Computed values

| Crystal | Symmetry | System | Theory | Computed energy band gap [eV] | experimental value |
|---|---|---|---|---|---|
| α-trisilicon tetranitride | - | +4.5% equibiaxial strain in (112̄0), other strain components zero | DFT-HSE06 | 5.67 | unstrained Si3N4 (P31c): optical gap = 5.6 eV (powder, diffuse reflectance edge) |
| ordered Si₀.₂₅Ge₀.₇₅O₂ | P4̄ | (001) biaxial strain, ε = +2.4% | DFT-HSE06 | 6.13 | - |
| Sn₂HfGeN₄ | Cm | - | DFT-HSE06 | 1.84 | - |
| Ti₂VC₂ | R3̄m | - | DFT-PBEsol | 0.00 | - |
| Ba₂LaBiO₆ | C2/m | uniaxial strain ε = -1.5% along [010] | DFT-HSE06 | 3.66 | unstrained Ba2LaBiO6 (C2/m): band gap = 1.6 eV (optical absorption) |
| ordered Mg₀.₅Cd₀.₅As₂ | F222 | 1:1 superlattice | DFT-HSE06 | 1.55 | - |
| InGa₃Al₃P₇ | R3m | - | DFT-HSE06 | 1.76 | - |
| PdNi₃Si₄ | Amm2 | (100) biaxial strain, ε = -2% | HSE12s | 0.00 | - |
| Mg₃Ca | I4/mmm | - | DFT-PBEsol | 0.00 | - |
| CsInS2 | I-4m2 | - | DD-r2SCANH | 3.45 | - |
| CH2ClF | P21 | at 1 GPa | HSE06+D3 | 8.02 | - |
| Cu3PO4 | P-3m1 | - | HSE06+D3(BJ) | 1.90 | - |